DFT results

| crystal | symmetry | system | functional | remark | result | measured |
|---|---|---|---|---|---|---|
| MgZr₂Ir₃ | No. 123 | (110)-oriented surface, 9.3 Å thick layer | HSE06 hybrid DFT | - | electron work function 4.43 eV | - |
| SrCu2As2 | - | (100) film, about 11 Å thick (on the ordered crystal's own axes), with Pd for the outermost Cu | TASK | - | DOS near EF (about ±0.2 eV) 0.372 states/eV per atom | - |
| Sc₄GeTe₄ | No. 12 | point defect I_{Te} (4-fold site), substitution level 1/24 | DFT-LDA | - | DOS near EF (about ±0.4 eV) 0.199 states/eV per atom | - |
| Ca₂Ir₃PtSi₄ | No. 21 | point defect Mn_{Ir} (4-fold site), substitution level 1/9 | DFT (PBEsol) | - | DOS near EF (about ±0.4 eV) 0.495 states/eV per atom; electron spin polarization in an energy window around EF -1.27 %; net μ_spin per cell 0.264 Bohr magnetons; largest on-site spin moment 0.294 Bohr magnetons | - |
| Al₄B₄N₇P | No. 6 | - | PET-MAD-S 1.6 (machine-learned potential) | - | Hill-averaged shear modulus GH 116.6 GPa; modulus of elasticity (Hill average) 296.5 GPa; Poisson's ratio (Voigt–Reuss–Hill average) 0.272 | - |
| Rb₂PdSSe | No. 36 | - | MS-PBEl | doubtful | hole eff. mass (directional harmonic avg.) 1.472 m_0 | - |
| RhNi5In3Sn3 | Pmm2 | Sb substituting for Sn (next to 3 In, 4 Ni and 2 Rh), 1 in 6 | HSE06 hybrid DFT | - | DOS near EF (about ±0.4 eV) 0.367 states/eV per atom | - |
| ZrSeHI | R3m | - | PET-MAD-S 1.6+D3(BJ) (machine-learned potential) | - | single-crystal elastic constant C44 10.25 GPa; Poisson's ratio (Voigt–Reuss–Hill average) 0.222 | - |
| alpha-TeO2 | P41212 | - | r2SCAN+D4 | - | calculated band-gap energy 3.41 eV | band gap 3.58 eV (powder, 295 K, diffuse reflectance) |
| ordered Hf₀.₂₅Zr₀.₅Ti₀.₂₅N | No. 156 | neutral point defect V_{N} (next to 2 N, 3 Ti and 3 Zr), 32-atom cell, chemical potentials of the pure elements | r2SCAN-L | doubtful: it includes the strain energy of another functional's geometry | E_f 3.22 eV | - |
| Au₂In₃Sb | No. 115 | point defect Pb_{In} (site 3 of 3), 8.33% Pb doping | DFT (PBEsol) | - | DOS near EF (about ±0.4 eV) 0.369 states/eV per atom | - |
| NbCrP | P-62m | - | MACE-MPA-0 (machine-learned potential) | without LO-TO splitting | top zone-centre optical mode 431 cm⁻¹ | - |
| Mg₃La₄Co₂ | No. 10 | - | DFT (PBEsol) | - | DOS near EF (about ±0.2 eV) 1.051 states/eV per atom; Hill-averaged shear modulus GH 16.42 GPa; modulus of elasticity (Hill average) 43.27 GPa; Poisson's ratio (Voigt–Reuss–Hill average) 0.317; longitudinal acoustic velocity (polycrystalline average) 3.392 km/s; shear sound speed (polycrystalline) 1.755 km/s | - |
| tungsten | No. 229 | point defect Pd_{W}, substitution level 1/32 | r2SCAN+SOC | doubtful | energy of substitution 1.45 eV | - |
| GdRu₄Sn₆ | No. 121 | - | DFT (PBEsol) | - | V/N 20.7 Å^3/atom | - |
| Ca₂Cu₃Ge | No. 194 | (101̄0)-oriented surface, 13.8 Å thick layer | r2SCAN meta-GGA | - | DOS near EF (about ±0.2 eV) 0.484 states/eV per atom | - |
| chalcopyrite CuBSe₂ | No. 122 | - | DFT-LDA | - | V/N 16.7 Å^3/atom | - |
| AgZnGa | - | (112̄0) surface slab, ca. 9 Å thick | DFT (PBEsol) | doubtful | DOS near EF (about ±0.2 eV) 0.318 states/eV per atom | - |
| Si₆Ge₅Sn | No. 115 | point defect As_{Ge} (site 3 of 3), substitution level 1/20 | HSE06 hybrid DFT | - | calculated maximum gap around the Fermi energy 0.622 eV; calculated electronic gap between occupied and empty levels 0.000 eV | - |
| CsY₂TlSe₄ | No. 187 | (112̄0)-oriented surface, 8.3 Å thick layer | HSE06 hybrid DFT | - | calculated band-gap energy 2.82 eV | - |
| LiCrSe₂ | No. 164 | (101̄0)-oriented surface, 9.5 Å thick layer | HISS | - | calculated band-gap energy 1.34 eV | - |
| ZnMn₂SnO₆ | No. 146 | neutral point defect Mn_{Sn}, 40 atoms per supercell | DFT (PBEsol) | - | net μ_spin per cell 35 Bohr magnetons; largest on-site spin moment 3.835 Bohr magnetons | - |
| Ruddlesden-Popper Ba₂ZrO₄ | - | point defect Na_{Ba}, substitution level 1/10 | HSE06 hybrid DFT | doubtful | net μ_spin per cell 1 Bohr magnetons | - |
| ordered YSc₂.₅In₀.₅N₄ | No. 12 | - | r2SCAN+D3(BJ)-ATM | - | calculated maximum gap around the Fermi energy 0.785 eV; calculated electronic gap between occupied and empty levels 0.785 eV | - |